Calculated properties

Task: estimate the HSE06+D3(BJ) result for ScHBrI [R3m, #160].
Answer: frequency of the lowest Γ-point optical mode (negative values denote imaginary frequencies) 95.41 1/cm

Task: estimate the HSEsol result for YPtAl [P-62m].
Answer: arithmetic mean of the Voigt and Reuss shear moduli 41.96 GPa, VRH Young's modulus 113.0 GPa, elastic stiffness coefficient c11 160.8 GPa, elastic stiffness coefficient c12 95.53 GPa, elastic stiffness coefficient c13 102.2 GPa and elastic stiffness coefficient c33 187.4 GPa

Task: estimate the r2SCAN+D3(BJ)-ATM result for CdInAlSe4 [I-4, #82] (using the MgInAlSe4 cell parameters).
Answer: calculated VBM–CBM gap 2.0 eV

Q: What does TASK give for Ga6P4AsSb [P3m1, #156]?
A: The calculated minimum direct energy gap is 0.161 eV.

Task: estimate the r2SCAN result for Pb6SnSe7 [I4/mmm, #139].
Answer: frequency of the lowest Γ-point optical mode (negative values denote imaginary frequencies) -64.54 1/cm

Task: estimate the r2SCAN result for TiZrGe [Pmm2, #25] (remark: doubtful).
Answer: product of resistivity and electron mean free path, averaged over directions 14.73 10⁻¹⁶ Ω m²

Task: estimate the HSE03 result for LiBaP [P4/nmm, #129].
Answer: calculated VBM–CBM gap 0.7 eV

Q: What does PET-OMat-S (machine-learned potential) give for Ba2FeH6 [Fm-3m, #225]?
A: The frequency of the lowest Γ-point optical mode (negative values denote imaginary frequencies) is 99.16 1/cm.

Q: What does r2SCAN+D4 give for ordered AlP0.8Sb0.2 [I-4, #82]?
A: The atomic volume is 22 Å³ per atom.

Q: What does PBEsol give for Sr3Al2SnGe [Imm2]?
A: The Debye temperature ΘD from the average sound velocity is 282.8 K.

Q: What does HSE06 give for LaYO4 [P1, #1]?
A: The atomic volume is 14 Å³ per atom.

Q: What does PBEsol give for NbMoPd [P4/nmm, #129] (under biaxial strain of -1% in the (001) plane)?
A: The DOS within ~0.2 eV of EF is 0.664 states/eV per atom, the strain energy Es is 3.076 meV atom⁻¹ and the mean biaxial stress (tension positive) is -3.308 GPa.

Task: estimate the MACE-MPA-0 (machine-learned potential) result for AgAlSe2 [P-4m2, #115].
Answer: atomic volume 25 Å³ per atom
In experiments on AgAlSe2 (I-42d), the volume is 23.83 Å³/atom (diffraction).

Task: estimate the HSE06+D3(BJ) result for ZrPb2S5Se [P3m1, #156] (using the ZrSn2S5Se cell parameters) (remark: without LO-TO splitting).
Answer: ω_max(Γ) 355 1/cm

Q: What does DD-RSH-CAM give for CsRb2YI6 [R3]?
A: The calculated minimum direct energy gap is 6.448 eV.

Task: estimate the r2SCAN result for IrIn6 [P4/mmm] (at 2 GPa).
Answer: cell parameter a 4.555 angstrom, c-axis length 7.865 angstrom, ρ_calc 8.964 g/cc, average nearest-neighbor distance 2.883 angstrom, d_min(In–first shell) 2.748 angstrom and longest In–neighbour distance in the first coordination sphere 3.306 angstrom

Q: What does MACE-MPA-0 (machine-learned potential) give for Mo4GaGe [P4/mmm, #123]?
A: The frequency of the lowest Γ-point optical mode (negative values denote imaginary frequencies) is 91.94 1/cm.

Q: What does PBEsol give for LaIrGe2Si [I4mm]?
A: The B0 is 119 GPa.

Q: What does r2SCAN give for NaAgS [P-6m2, #187]?
A: The ρ_calc is 4.275 g/cc, the average nearest-neighbor distance is 2.701 angstrom, the cell parameter a is 4.266 angstrom, the c-axis length is 4.016 angstrom and the mean distance d_avg of the 12 nearest atoms from the Na site is 3.178 angstrom.

Task: estimate the r2SCAN result for MgGeN2 [I-42d] (at 9 GPa).
Answer: frequency of the lowest Γ-point optical mode (negative values denote imaginary frequencies) 262.0 1/cm, lattice thermal conductivity at 300 K, averaged over x, y and z 76.74 W/m-K, κph(300 K) perpendicular to the c axis 74.81 W/m-K, c-axis lattice thermal conductivity at 300 K 80.60 W/m-K and isotropic average of the lattice thermal conductivity tensor at 300 K in the absence of isotopic disorder 86.94 W/m-K

Task: estimate the SevenNet-0+D3(BJ) (machine-learned potential) result for Sc2AsPSe8 [C2, #5].
Answer: B0 29 GPa

Q: What does HSE06 give for VRe2 [I4/mmm, #139]?
A: The atomic volume is 14 Å³ per atom.

Task: estimate the PBEsol result for SrRh2P2 [P3_221, #154] (remark: without LO-TO splitting).
Answer: ω_max(Γ) 460 1/cm

Task: estimate the LDA+U result for LaPtSn2Si [I4mm, #107].
Answer: DOS within ~0.2 eV of EF 0.298 states/eV per atom